First-principles data

| Compound | Symmetry | System | Method | Remark | Theoretical Eg [eV] | experiment |
|---|---|---|---|---|---|---|
| Sb2Te3 | - | sheet | HSE06 | - | 1.0 | - |
| In2GaP3 | Imm2 | - | HSE06@PBE | - | 1.6 | - |
| GaB3SbP3 | No. 160 | - | HSE03 | doubtful: the step to a band edge, which was taken from another method's bands, may not hold here | 0.0 | - |
| AgMg4As3 | No. 187 | - | PBEsol | - | 0.0 | - |
| ScAlN2 | No. 156 | lattice fixed to that of GaAlN2 | PBEsol | - | 2.8 | - |
| Cd4HgS2Te3 | No. 8 | - | rSCAN | - | 0.5 | - |
| Mg2PtAg | No. 123 | shear strain of +3.6% between the [100] and [001] directions | PBEsol | - | 0.0 | - |
| CdHgSeTe | No. 156 | - | B3LYP | - | 0.0 | - |
| Pd3P2S8 | P-3m1 | - | rev-vdW-DF2 | - | 1.4 | band gap 2.0 eV (trigonal layered kagome, single crystal, optical transmittance) |
| Ge3Sn3N8 | No. 174 | - | HSE06@PBE | - | 2.0 | - |
| SrCl2 | No. 58 | lattice fixed to that of CaCl2 | r²SCAN+D3(BJ)-ATM | - | 6.1 | unstrained SrCl2 (Fm-3m): band gap 7.5 eV (Cl K and L2) |
| MgSbF5 | No. 14 | (010) plane strained biaxially by +1.6% | HSE06@PBE | - | 5.6 | - |
| AlN | No. 194 | relaxed from the NiAs structure type | GW (G₀W₀@PBE) | - | 6.3 | AlN (hexagonal, P63mc): band gap 6.0 eV |
| BiSbSeTe2 | - | sheet, -3% uniaxial strain along a shortest lattice vector | HSE06@PBE | - | 1.1 | - |
| Bi2S3 | - | sheet | GLLB-SC | - | 2.2 | - |
| Cd2SnGeO6 | No. 146 | (0001) plane strained biaxially by -0.5% | PBE+D3+SOC | - | 0.5 | - |
| Sr2CaHf2O7 | No. 107 | - | PBEsol0 | - | 5.8 | - |
| tetragonal LaVO4 | No. 141 | (100) plane strained biaxially by -1% | PBE+U | - | 3.2 | LaVO4 (P21/c): optical gap 3.4 eV (roughly, from a Tauc plot that assumes an indirect gap, at room temperature, by diffuse reflectance, on a polycrystal) |
| Co2RuCu | No. 187 | - | PBEsol | - | 0.0 | - |
| SrCaSn2O6 | No. 51 | Pmma ordered phase, 67% dissimilar pairs | HSE06 | - | 3.6 | - |
| TlAuS2 | No. 194 | - | r2SCAN | - | 0.0 | - |
| IrNiSi2 | No. 31 | - | WC | - | 0.0 | - |
| Cd5MgS5Se | No. 156 | 0.5 GPa | HSE06@PBE | - | 1.8 | - |
| SrMgOS | No. 160 | 4 GPa | HSE06@PBE | - | 3.4 | - |
| HfRuN | No. 6 | - | r2SCAN | - | 0.0 | - |
| SnZnO2 | No. 6 | - | r²SCAN+D3(BJ) | - | 0.9 | - |
| Ga8Te2Se5S | No. 156 | ε_[11-20] = -0.5%, uniaxial | HSE06@PBE | - | 1.0 | - |
| SiGeN2O | No. 4 | (100) plane strained biaxially by +1% | HSE06@PBE | - | 5.3 | - |
| GeO2 | No. 20 | (001) plane strained biaxially by +2% | PBEsol | - | 3.4 | unstrained GeO2 (rutile, P42/mnm): band gap 4.68 eV (10 K, optical absorption) |
| Sc3GaN4 | No. 12 | - | HSE06 | - | 1.6 | - |
| TlCaF3 | Pm-3m | on the lattice of CsCaF3 | LDA | - | 4.2 | - |
| CaSrTi2O6 | No. 123 | - | PBE | - | 1.9 | - |